First-principles data

Zr₂PbSi₃ [Pmmn] by the Boltzmann equation for a metal (on r²SCAN's electron-phonon coupling, with PBEsol's spin-orbit correction) -> electron MFP at 300 K (r²SCAN, incl. SOC correction if any) 6.3 nm, phonon contribution to the electrical resistivity at 300 K at the r2SCAN level, with any spin-orbit coupling (SOC) correction included 48.63 μΩ cm, line resistivity at 8 nm linewidth and 300 K (square cross-section, r2SCAN with any spin-orbit coupling correction) 59.6 μΩ cm, r2SCAN Drude scattering time τ of electrons at 300 K, including any SOC correction 11.4 fs, ratio of the largest to the smallest principal resistivity 4.02, phonon-limited resistivity along the most conductive direction at 300 K 35.83 μΩ cm
V4SiC3 [P63/mmc] by phonons alone in r²SCAN, at 300 K -> electron MFP at 300 K (r²SCAN, incl. SOC correction if any) 1.8 nm, phonon contribution to the electrical resistivity at 300 K at the r2SCAN level, with any spin-orbit coupling (SOC) correction included 60.49 μΩ cm
LaMg6In6 [Immm] by phonons alone in r²SCAN, at 300 K -> electron MFP at 300 K (r²SCAN, incl. SOC correction if any) 9.1 nm, phonon contribution to the electrical resistivity at 300 K at the r2SCAN level, with any spin-orbit coupling (SOC) correction included 24.23 μΩ cm
Hf₃ZrN₄ [P6₃/mmc] by the Boltzmann equation for a metal (on r²SCAN's electron-phonon coupling, with PBEsol's spin-orbit correction) -> electron MFP at 300 K (r²SCAN, incl. SOC correction if any) 4.8 nm, electron-phonon resistivity ρe-ph at T = 300 K 47.21 μΩ cm, line resistivity at 8 nm linewidth and 300 K (square cross-section, r2SCAN with any spin-orbit coupling correction) 46.1 μΩ cm, r2SCAN Drude scattering time τ of electrons at 300 K, including any SOC correction 6.7 fs, ratio of worst-direction to best-direction resistivity in r2SCAN, after any SOC correction 1.85, r2SCAN electron-phonon resistivity at 300 K in the lowest-resistivity direction, including any SOC correction 32.73 μΩ cm
Zr₂ZnAs [P2₁/m] by phonons alone in r²SCAN, at 300 K -> electron MFP at 300 K (r²SCAN, incl. SOC correction if any) 7.0 nm, phonon contribution to the electrical resistivity at 300 K at the r2SCAN level, with any spin-orbit coupling (SOC) correction included 27.06 μΩ cm
Y₃GeTe₂ [Immm] by the Boltzmann equation for a metal (on r²SCAN's electron-phonon coupling, with PBEsol's spin-orbit correction) -> electron MFP at 300 K (r²SCAN, incl. SOC correction if any) 10.2 nm, phonon contribution to the electrical resistivity at 300 K at the r2SCAN level, with any spin-orbit coupling (SOC) correction included 24.87 μΩ cm, line resistivity at 8 nm linewidth and 300 K (square cross-section, r2SCAN with any spin-orbit coupling correction) 37.3 μΩ cm, r2SCAN Drude scattering time τ of electrons at 300 K, including any SOC correction 14.6 fs, ratio of worst-direction to best-direction resistivity in r2SCAN, after any SOC correction 1.23, r2SCAN electron-phonon resistivity at 300 K in the lowest-resistivity direction, including any SOC correction 22.36 μΩ cm
ZrTiN₂ [P4/mmm] by phonons alone in r²SCAN, at 300 K -> electron MFP at 300 K (r²SCAN, incl. SOC correction if any) 2.8 nm, phonon contribution to the electrical resistivity at 300 K at the r2SCAN level, with any spin-orbit coupling (SOC) correction included 25.14 μΩ cm
Pt₃S₄ [R3̄m] by the Boltzmann equation for a metal (on r²SCAN's electron-phonon coupling, with PBEsol's spin-orbit correction) -> electron MFP at 300 K (r²SCAN, incl. SOC correction if any) 5.5 nm, phonon contribution to the electrical resistivity at 300 K at the r2SCAN level, with any spin-orbit coupling (SOC) correction included 44.43 μΩ cm, line resistivity at 8 nm linewidth and 300 K (square cross-section, r2SCAN with any spin-orbit coupling correction) 43.7 μΩ cm, Drude relaxation time at 300 K 11.0 fs, ratio of worst-direction to best-direction resistivity in r2SCAN, after any SOC correction 14.71, r2SCAN electron-phonon resistivity at 300 K in the lowest-resistivity direction, including any SOC correction 30.62 μΩ cm
Sr₃Hg₂ [P4/mbm] by the Boltzmann equation for a metal (on r²SCAN's electron-phonon coupling, with PBEsol's spin-orbit correction) -> electron MFP at 300 K (r²SCAN, incl. SOC correction if any) 3.7 nm, phonon contribution to the electrical resistivity at 300 K at the r2SCAN level, with any spin-orbit coupling (SOC) correction included 86.95 μΩ cm, line resistivity at 8 nm linewidth and 300 K (square cross-section, r2SCAN with any spin-orbit coupling correction) 73.5 μΩ cm, r2SCAN Drude scattering time τ of electrons at 300 K, including any SOC correction 10.2 fs, ratio of the largest to the smallest principal resistivity 1.87, phonon-limited resistivity along the most conductive direction at 300 K 59.92 μΩ cm
LaNi2GeAs [P4/nmm] by phonons alone in r²SCAN, at 300 K -> electron MFP at 300 K (r²SCAN, incl. SOC correction if any) 6.4 nm, electron-phonon resistivity ρe-ph at T = 300 K 25.45 μΩ cm
Hf₃Pd₄Ge₄ [Immm] by the Boltzmann equation for a metal (on r²SCAN's electron-phonon coupling, with PBEsol's spin-orbit correction) -> electron MFP at 300 K (r²SCAN, incl. SOC correction if any) 9.4 nm, electron-phonon resistivity ρe-ph at T = 300 K 70.23 μΩ cm, line resistivity at 8 nm linewidth and 300 K (square cross-section, r2SCAN with any spin-orbit coupling correction) 78.2 μΩ cm, r2SCAN Drude scattering time τ of electrons at 300 K, including any SOC correction 19.4 fs, ratio of worst-direction to best-direction resistivity in r2SCAN, after any SOC correction 3.89, r2SCAN electron-phonon resistivity at 300 K in the lowest-resistivity direction, including any SOC correction 44.88 μΩ cm
Heusler ScPd₂Sn [Fm3̄m] by the Boltzmann equation for a metal (on r²SCAN's electron-phonon coupling, with PBEsol's spin-orbit correction) -> electron MFP at 300 K (r²SCAN, incl. SOC correction if any) 3.4 nm, electron-phonon resistivity ρe-ph at T = 300 K 49.83 μΩ cm, line resistivity at 8 nm linewidth and 300 K (square cross-section, r2SCAN with any spin-orbit coupling correction) 65.9 μΩ cm, r2SCAN Drude scattering time τ of electrons at 300 K, including any SOC correction 4.9 fs, ratio of worst-direction to best-direction resistivity in r2SCAN, after any SOC correction 1.00, r2SCAN electron-phonon resistivity at 300 K in the lowest-resistivity direction, including any SOC correction 49.83 μΩ cm [measured: resistivity 86.38 μΩ cm (polycrystal, 300 K, ac van der Pauw four-probe)]
Nb2InC MAX phase [P63/mmc] by phonons alone in r²SCAN, at 300 K -> electron MFP at 300 K (r²SCAN, incl. SOC correction if any) 6.5 nm, electron-phonon resistivity ρe-ph at T = 300 K 24.01 μΩ cm
Y₆As₅ [C2/m] by phonons alone in r²SCAN, at 300 K -> electron MFP at 300 K (r²SCAN, incl. SOC correction if any) 15.6 nm, electron-phonon resistivity ρe-ph at T = 300 K 27.47 μΩ cm
PdPtTe₃ [R3̄m] by the Boltzmann equation for a metal (on r²SCAN's electron-phonon coupling, with PBEsol's spin-orbit correction) -> electron MFP at 300 K (r²SCAN, incl. SOC correction if any) 7.6 nm, phonon contribution to the electrical resistivity at 300 K at the r2SCAN level, with any spin-orbit coupling (SOC) correction included 35.16 μΩ cm, line resistivity at 8 nm linewidth and 300 K (square cross-section, r2SCAN with any spin-orbit coupling correction) 45.8 μΩ cm, r2SCAN Drude scattering time τ of electrons at 300 K, including any SOC correction 11.8 fs, ratio of the largest to the smallest principal resistivity 3.06, phonon-limited resistivity along the most conductive direction at 300 K 27.28 μΩ cm
BaNi₅Ge₃ [Cmcm] by phonons alone in r²SCAN, at 300 K -> electron MFP at 300 K (r²SCAN, incl. SOC correction if any) 5.3 nm, electron-phonon resistivity ρe-ph at T = 300 K 42.66 μΩ cm
Zr₃SnO [Cmcm] by the Boltzmann equation for a metal (on r²SCAN's electron-phonon coupling, with PBEsol's spin-orbit correction) -> electron MFP at 300 K (r²SCAN, incl. SOC correction if any) 2.8 nm, phonon contribution to the electrical resistivity at 300 K at the r2SCAN level, with any spin-orbit coupling (SOC) correction included 76.80 μΩ cm, line resistivity at 8 nm linewidth and 300 K (square cross-section, r2SCAN with any spin-orbit coupling correction) 78.1 μΩ cm, Drude relaxation time at 300 K 6.7 fs, ratio of worst-direction to best-direction resistivity in r2SCAN, after any SOC correction 1.98, r2SCAN electron-phonon resistivity at 300 K in the lowest-resistivity direction, including any SOC correction 63.99 μΩ cm
ScIrSi [Pnma] by the Boltzmann equation for a metal (on r²SCAN's electron-phonon coupling, with PBEsol's spin-orbit correction) -> electron MFP at 300 K (r²SCAN, incl. SOC correction if any) 5.7 nm, phonon contribution to the electrical resistivity at 300 K at the r2SCAN level, with any spin-orbit coupling (SOC) correction included 86.50 μΩ cm, line resistivity at 8 nm linewidth and 300 K (square cross-section, r2SCAN with any spin-orbit coupling correction) 102.4 μΩ cm, r2SCAN Drude scattering time τ of electrons at 300 K, including any SOC correction 18.3 fs, ratio of the largest to the smallest principal resistivity 2.45, phonon-limited resistivity along the most conductive direction at 300 K 66.61 μΩ cm
GaTi₃N₂ [P6₃/mmc] by phonons alone in r²SCAN, at 300 K -> electron MFP at 300 K (r²SCAN, incl. SOC correction if any) 2.8 nm, phonon contribution to the electrical resistivity at 300 K at the r2SCAN level, with any spin-orbit coupling (SOC) correction included 76.64 μΩ cm
Pd₈CuSb₂ [Immm] by the Boltzmann equation for a metal (on r²SCAN's electron-phonon coupling, with PBEsol's spin-orbit correction) -> electron MFP at 300 K (r²SCAN, incl. SOC correction if any) 16.0 nm, electron-phonon resistivity ρe-ph at T = 300 K 10.60 μΩ cm, line resistivity at 8 nm linewidth and 300 K (square cross-section, r2SCAN with any spin-orbit coupling correction) 22.6 μΩ cm, r2SCAN Drude scattering time τ of electrons at 300 K, including any SOC correction 23.5 fs, ratio of worst-direction to best-direction resistivity in r2SCAN, after any SOC correction 1.47, r2SCAN electron-phonon resistivity at 300 K in the lowest-resistivity direction, including any SOC correction 9.00 μΩ cm
HfVSi [P4/nmm] by the Boltzmann equation for a metal (on r²SCAN's electron-phonon coupling, with PBEsol's spin-orbit correction) -> electron MFP at 300 K (r²SCAN, incl. SOC correction if any) 11.5 nm, phonon contribution to the electrical resistivity at 300 K at the r2SCAN level, with any spin-orbit coupling (SOC) correction included 15.48 μΩ cm, line resistivity at 8 nm linewidth and 300 K (square cross-section, r2SCAN with any spin-orbit coupling correction) 31.3 μΩ cm, r2SCAN Drude scattering time τ of electrons at 300 K, including any SOC correction 22.7 fs, ratio of the largest to the smallest principal resistivity 2.33, phonon-limited resistivity along the most conductive direction at 300 K 12.53 μΩ cm
LiZr₂Rh₃ [P3̄m1] by phonons alone in r²SCAN, at 300 K -> electron MFP at 300 K (r²SCAN, incl. SOC correction if any) 17.7 nm, phonon contribution to the electrical resistivity at 300 K at the r2SCAN level, with any spin-orbit coupling (SOC) correction included 10.41 μΩ cm
WMoC₂ [Pmm2] by the Boltzmann equation for a metal (on r²SCAN's electron-phonon coupling, with PBEsol's spin-orbit correction) -> electron MFP at 300 K (r²SCAN, incl. SOC correction if any) 21.4 nm, electron-phonon resistivity ρe-ph at T = 300 K 11.64 μΩ cm, line resistivity at 8 nm linewidth and 300 K (square cross-section, r2SCAN with any spin-orbit coupling correction) 31.4 μΩ cm, r2SCAN Drude scattering time τ of electrons at 300 K, including any SOC correction 34.4 fs, ratio of worst-direction to best-direction resistivity in r2SCAN, after any SOC correction 1.16, r2SCAN electron-phonon resistivity at 300 K in the lowest-resistivity direction, including any SOC correction 10.95 μΩ cm
ScTi₂N [Cmmm] by phonons alone in r²SCAN, at 300 K -> electron MFP at 300 K (r²SCAN, incl. SOC correction if any) 4.0 nm, phonon contribution to the electrical resistivity at 300 K at the r2SCAN level, with any spin-orbit coupling (SOC) correction included 31.88 μΩ cm